Simulation summary

Si5Ge7P16 (space group P1) | PET-OMAD-S (machine-learned potential) | min. optical phonon freq. at Γ (imag. as negative) 51.15 cm-1
Ni2GeSi (space group Pmm2), +2.4% strain applied along the [001] axis | DFT-PBEsol | a-axis lattice constant 3.165 Å | lattice parameter b 3.164 Å | unit-cell edge length c 4.868 Å | ρ_calc 7.430 g/cm³ | average distance from each atom to its closest neighbor 2.378 Å | shortest Ni–neighbor distance in the first coordination shell 2.356 Å
tetragonal yttrium oxide chloride, applied [001]–[100] shear of +3.38% | DFT-PBE (remark: without LO-TO splitting) | ω_max(Γ) 505 cm-1
MnFe2Ni3 (space group P4/mmm), +1.6% (001) biaxial strain, out-of-plane dimension fixed | DFT (LDA) | average distance from each atom to its closest neighbor 2.430 Å | shortest Fe–neighbor distance in the first coordination shell 2.430 Å | distance from Fe to its farthest first-shell neighbor 2.495 Å
Mg3Zn2Se5 (space group I4/mmm) | DFT-PBEsol | enthalpy of formation -0.9 eV/atom
ZnB4Pb (space group Pmmm) | DFT-PBEsol | atomic volume 11 Å³/atom
WReSe4 (space group P-6m2) | PBE+D3(BJ) | atomic volume 19 Å³/atom
MoRe (space group R-3m) | PET-OMAD-S (machine-learned potential) | enthalpy of formation 0.2 eV/atom
Mo3Ir3Ge2Si (space group P-6) | PET-OMat-S (machine-learned potential) | enthalpy of formation -0.2 eV/atom
PbSnHfNbO6 (space group F-43m) | MACE-MPA-0 (machine-learned potential) (remark: without LO-TO splitting) | ω_max(Γ) 714 cm-1
Ge2InSbS5 (space group R3m) | DFT (LDA) (remark: doubtful: it includes the strain energy of another functional's geometry) | enthalpy of formation -0.4 eV/atom
PbZnS2 (space group P-6m2) | SevenNet-l3i5 (machine-learned potential) (remark: doubtful: it includes the strain energy of another functional's geometry) | enthalpy of formation -0.4 eV/atom
BaPbSn2O6 (space group P4/mmm), -0.8% biaxial strain parallel to (001) | DFT-PBE | a-axis lattice constant 4.126 Å | unit-cell edge length c 8.352 Å | ρ_calc 7.918 g/cm³ | average distance from each atom to its closest neighbor 2.239 Å | shortest Sn–neighbor distance in the first coordination shell 2.063 Å | distance from Sn to its farthest first-shell neighbor 2.112 Å
Mo2SeTe3 (space group P3m1) | rev-vdW-DF2 | a-axis lattice constant 3.475 Å | unit-cell edge length c 13.79 Å | ρ_calc 7.523 g/cm³ | average distance from each atom to its closest neighbor 2.672 Å | shortest Te–neighbor distance in the first coordination shell 2.720 Å | distance from Te to its farthest first-shell neighbor 2.731 Å
TaVS2Se2, 2D sheet | DFT-PBEsol | average distance from each atom to its closest neighbor 2.423 Å | thickness d from the bottommost to the topmost atom 3.362 Å | a-axis lattice constant 3.306 Å | lattice parameter b 5.745 Å | average distance from the V site to its 6 nearest neighbors 2.412 Å
Rb2LiLuCl6 (space group R-3m) | MACE-MPA-0 (machine-learned potential) | atomic volume 29 Å³/atom
GeVCSn (space group Pmm2) | LAK | density of states N(E) averaged over approximately EF ± 0.2 eV 0.549 states/eV per atom | ⟨vF⟩ 4.145 10⁵ m/s
K2WAgBr6 (space group Fm-3m), at 2 GPa | PET-MAD-S 1.6 (machine-learned potential) | atomic volume 29 Å³/atom
Hf2MoTiO8 (space group P-4m2) | DFT-PBE (remark: doubtful: it includes the strain energy of another functional's geometry) | enthalpy of formation -2.8 eV/atom
AlSb (space group F-43m), +1.6% biaxial strain in the (001) plane | TPSS | atomic volume 30 Å³/atom [expt.: unstrained AlSb (F-43m): volume = 28.86 Å³/atom (diffraction)]
GeSiO4 (space group Cc), -2.4% biaxial strain in the (001) plane | rigid-ion Morse (force field) (remark: doubtful: it relaxed to a cell whose proportions differ from the given one's by over 8%) | atomic volume 16 Å³/atom
Li2GeMoO6 (space group R-3), at 8 GPa | rSCAN | electron effective mass 1.56 m₀
Ni4In5Ga3 (space group P-43m) | AM05 (remark: doubtful: it includes the strain energy of another functional's geometry) | enthalpy of formation -0.2 eV/atom
monoclinic indium orthotantalate | DFT-PBEsol | a-axis lattice constant 4.840 Å | lattice parameter b 5.808 Å | unit-cell edge length c 5.169 Å | ρ_calc 8.223 g/cm³ | average distance from each atom to its closest neighbor 1.967 Å | conventional-cell β 91.27 deg [expt.: a = 4.829, b = 5.779, c = 5.159 Å (powder XRD, on the paper's own axes)]
Cu2GaAlO4 (space group P2/m) | DFT-PBEsol | min. optical phonon freq. at Γ (imag. as negative) 82.97 cm-1 | average electronic part of the relative permittivity 5.773 | long-wavelength index of refraction (isotropic average) 2.403
Hf2SSeTe2 (space group P3m1), P3m1 site ordering, fraction of unlike pairs = 20% | optB88-vdW | density of states N(E) averaged over approximately EF ± 0.4 eV 0.205 states/eV per atom
Se5S (space group P1) | HSE06@PBE | calculated lowest direct band-gap energy E_dir 1.970 eV
AuAl (space group Fd-3m), cell parameters taken from LiAl | MACE-MPA-0 (machine-learned potential) (remark: without LO-TO splitting) | ω_max(Γ) 282 cm-1
rutile-type silicon(IV) oxide, -1.2% strain applied along the [110] axis | GW (G0W0@LDA) | calculated band gap 8.1 eV [expt.: unstrained SiO2 (P42/mnm): optical gap = 8.75 eV (single crystal, 290 K, optical absorption threshold)]
Sn6SSe2Te3 (space group C2/m) | PET-OMAD-S (machine-learned potential) (remark: without LO-TO splitting) | ω_max(Γ) 141 cm-1
nevskite (bismuth monoselenide), -1.6% biaxial strain parallel to (0001) | PBE+D3(BJ) | energy relative to the unstrained structure 3.722 meV/atom | direction-averaged in-plane stress σip (positive for tension) -1.244 GPa
W2MoSi6 (space group C222) | DFT-PBEsol | min. optical phonon freq. at Γ (imag. as negative) 155.6 cm-1